Computed values

| Crystal | Space group | Method | Result | experimental value |
|---|---|---|---|---|
| IrRuScZr | F-43m | r²SCAN | calculated band gap with spin-orbit coupling 0.00 eV | - |
| C7H8ClNOZn | P212121 | r2SCAN+rVV10 | distance to the next valence band 0.00 eV | - |
| Hf3Nb8Zr | R3m | r²SCAN | nearest neighbours (Nb–Nb) 2.75 Å; nearest neighbours (Hf–Nb) 3.22 Å; nearest neighbours (Zr–Nb) 3.24 Å | - |
| AlNbO4 | C2/m | r²SCAN | elastic constant (C46) -8.2 GPa | - |
| AlCaF6K | Imma | r2SCAN shifted to the HSE06 gap | refractive index at long wavelengths 1.39; electronic permittivity 1.92; refractive index at 589 nm 1.39; birefringence at long wavelengths 0.007; birefringence at 589 nm 0.007; Abbe number 120 | - |
| CaCl6CsIn | P312 | r2SCAN+rVV10 | electron mass (in the ab plane) 0.97 m_e; electron mass (along c) 0.98 m_e | - |
| Sc2VO5 | C2 | r2SCAN+U | mean Bader basin volume (Sc) 8.5 Å³; mean Bader basin volume (V) 7.3 Å³; mean Bader basin volume (O) 12.8 Å³ | - |
| MgPt2Zn5 | Immm | r²SCAN | reflectance (450 nm) 55 %; reflectance (550 nm) 64 %; reflectance (633 nm) 69 %; reflectance (650 nm) 70 % | - |
| Fe4Ge2Zr | Pnnm | r²SCAN | quadrupole coupling size (Ge) 9.52 MHz; highest NQR line (Ge) 1.52 MHz | - |
| C10H9N3O2S | P-1 | r2SCAN+rVV10 | formation energy -0.12 eV/atom | - |
| BaCuO2 | P3121 | HSE | sizes of the largest moments within atomic spheres (Cu) 0.68 μB; sizes of the largest moments within atomic spheres (O) 0.13 μB | - |
| Br6NaNpRb | P-31c | r2SCAN+rVV10 | electron density of states mass 9.1 m_e; effective density of conduction states at 300 K 6.9e+20 per cm³; distance to the next conduction band of its spin 0.00 eV; distance to the conduction bottom of the other spin 0.62 eV; hole mass 17 m_e; hole density of states mass 10 m_e | - |
| AgGaLa2Se5 | Cmc21 | r2SCAN+rVV10 | mean Bader charge (Ag) 0.36 e; mean Bader charge (La) 1.84 e; mean Bader charge (Ga) 1.06 e; mean Bader charge (Se) -1.02 e | - |
| NbRhSi | Pnma | r²SCAN | volume 14.6 Å³/atom | volume = 14.48 Å³/atom (diffraction) |
| Th2IrBr2 | R-3m | r2SCAN+rVV10 | nearest neighbours (Th–Ir) 2.85 Å; nearest neighbours (Th–Br) 3.15 Å | - |
| Ba2Cr2CuF14Mg | C2/c | r2SCAN+U | field gradient Vzz (Ba) -4.81 ×10²¹ V/m²; field gradient's asymmetry (Ba) 0.60; quadrupole coupling size (Ba) 27.5 MHz; highest NQR line (Ba) 14.5 MHz; field gradient Vzz (Cu) -22.7 ×10²¹ V/m²; field gradient's asymmetry (Cu) 0.45 | - |
| AgPd6Ti | P4/mmm | r²SCAN | formation energy -0.37 eV/atom | - |
| C15H14N2O | P-1 | r2SCAN+rVV10 | nearest neighbours (H–N) 1.01 Å; nearest neighbours (C–H) 1.08 Å; nearest neighbours (C–O) 1.24 Å; nearest neighbours (C–C) 1.39 Å | - |
| Pd2Sr5 | C2/c | r²SCAN | field gradient Vzz (Pd) 3.88 ×10²¹ V/m²; field gradient's asymmetry (Pd) 0.99; quadrupole coupling size (Pd) 62.0 MHz; highest NQR line (Pd) 16.4 MHz | - |
| Cu2F6Fr | I41/amd | r²SCAN | mean Bader charge (Fr) 0.96 e; mean Bader charge (Cu) 1.63 e; mean Bader charge (F) -0.70 e | - |
| Ag2Cl6KY | R3 | r2SCAN+rVV10 | mean Bader basin volume (K) 20.6 Å³; mean Bader basin volume (Ag) 19.9 Å³; mean Bader basin volume (Y) 14.1 Å³; mean Bader basin volume (Cl) 31.4 Å³ | - |
| OSb2Sr2Zn2 | P63/mmc | r²SCAN | quadrupole coupling size (Sb) 180 MHz; highest NQR line (Sb) 54.0 MHz; field gradient Vzz (O) 8.77 ×10²¹ V/m²; field gradient's asymmetry (O) 0.00; quadrupole coupling size (O) 5.43 MHz; highest NQR line (O) 1.63 MHz | - |
| BaMg2Si2 | P21/m | r²SCAN | states at the Fermi level per eV per atom of its element (Ba 5d) 0.14; states at the Fermi level per eV per atom of its element (Si 3p) 0.27 | - |
| Ag2La6O | P21/c | r²SCAN | resistivity times mean free path along worst axis 46.4 ×10⁻¹⁶ Ω m² | - |